Simulation summary

DFT (r2SCAN) gives PbCdZn6Se8 (P-42m) a volume of 25.3 Å³/atom.
r2SCAN+SOC gives TaIrGa5 (P4/mmm) a volume of 16.3 Å³/atom.
PBEsol+U gives NaZn2GaO4 (I-42m) a volume of 12.3 Å³/atom.
DFT (r2SCAN) gives Sn2PbSi (P3m1) a volume of 32.5 Å³/atom.
r2SCAN+SOC predicts that YCu4Zn2 (I4/mmm) has a volume of 14.4 Å³/atom.
DFT (r2SCAN) gives HfTiIr2Ag2Ga2 (P-4m2) a volume of 15.9 Å³/atom.
WC predicts that InNbO4 (F-43m) has a volume of 29.9 Å³/atom. Experiment gives InNbO4 (P2/c) a volume of 11.96 Å³/atom (diffraction).
DFT (LDA) predicts that LaIrZn (P-6m2) (+0.8% uniaxial strain along [1-100]) has a volume of 20.8 Å³/atom.
mBEEF gives HfTiAuCu (P4mm) a volume of 16.4 Å³/atom.
r2SCAN-L predicts that ordered Cs0.75Rb0.25Au (Pm-3m) has a volume of 47.5 Å³/atom.
BEEF-vdW gives BaSrLa2F10 (C2) a volume of 16.8 Å³/atom.
DFT (LDA) predicts that Au2ZnGeSe4 (I-4) has a volume of 23.4 Å³/atom.
HSE12 gives VFeP (P63/mmc) a volume of 10.9 Å³/atom.
DFT (r2SCAN) gives PbSiGe2 (C2/m) (+1% uniaxial strain along [010]) a volume of 26.2 Å³/atom.
MACE-MPA-0 (machine-learned potential) predicts that Bi2ScInO (P4/mmm) has a volume of 24.8 Å³/atom.
DFT (PBEsol) predicts that YHfAu2Ge2 (P-3m1) has a volume of 19.3 Å³/atom.
SevenNet-0 (machine-learned potential) predicts that NbMo2Si6 (C222) (-2% biaxial strain in the (001) plane) has a volume of 13.8 Å³/atom.
HSE06+D3 predicts that NO2 (Im-3) (remark: doubtful: two programs disagree under rVV10) has a volume of 13.4 Å³/atom. As measured, it has a volume of 12.94 Å³/atom (100 K, diffraction).
hybrid DFT (HSE06) predicts that Cs2Sn2Br5Cl (Pmc21) has a volume of 37.8 Å³/atom.
DFT (PBEsol) gives BaZrAs2 (P63/mmc) a volume of 25.6 Å³/atom.
hybrid DFT (HSE06) predicts that Cr2AlB (P63/mmc) (+0.8% uniaxial strain along [11-20]) has a volume of 11.1 Å³/atom.
DFT (r2SCAN) gives Ta2IrCo5 (Amm2) a volume of 12.3 Å³/atom.
hybrid DFT (HSE06) predicts that MgPd2Ag3 (P6/mmm) has a volume of 18.9 Å³/atom.
DFT (r2SCAN) predicts that Li4GaBr5 (I4/m) has a volume of 23.1 Å³/atom.